Calculated properties

We ran MEAM (force field) on B2 CuPd (space group Pm-3m) and found that its average volume per atom is 12.7 Å³ per atom. When it is measured, the volume is 13.34 Å³/atom (diffraction).
We ran GGA-PBE on K3AgCr2O8 (space group No. 164) and found that its average volume per atom is 16.7 Å³ per atom.
We ran GGA-PBEsol on MnFeNi2 (space group Pmmm) (remark: not the ground state) and found that its average volume per atom is 10.6 Å³ per atom.
When MgHg2Te3 (space group No. 119) is calculated with PBE+D3, the average volume per atom is 33.9 Å³ per atom.
When HfPdSi (space group No. 62) is calculated with PET-MAD-S 1.6 (machine-learned potential), the average volume per atom is 16.0 Å³ per atom. Experimentally, it has a volume of 16.05 Å³/atom (diffraction).
We ran GGA-PBEsol on BaSrZn2O2S2 (space group No. 38) and found that its average volume per atom is 18.0 Å³ per atom.
We ran GGA-PBE on rock-salt cesium chloride (space group No. 225) and found that its average volume per atom is 44.1 Å³ per atom. Experimentally, it has a volume of 43.24 Å³/atom (diffraction).
We ran PET-MAD-S 1.6 (machine-learned potential) on In2Ga2As2SbP (space group No. 6) and found that its average volume per atom is 26.2 Å³ per atom.
We ran GGA-PBEsol on Au2CuSn3 (space group No. 164) and found that its average volume per atom is 21.0 Å³ per atom.
When Ag2CO3 (silver carbonate) (space group No. 194) is calculated with GGA-PBE, the average volume per atom is 14.3 Å³ per atom. In experiments on Ag2CO3 (P21/m), the volume is 12.57 Å³/atom (diffraction).
When SeS3 (space group No. 152) is calculated with PET-MAD-S 1.6+D3(BJ) (machine-learned potential), the average volume per atom is 26.2 Å³ per atom.
When GaP (gallium phosphide) is calculated with PET-MAD-S 1.6+D3(BJ) (machine-learned potential), the average volume per atom is 19.9 Å³ per atom. As measured, it has a volume of 20.24 Å³/atom (diffraction).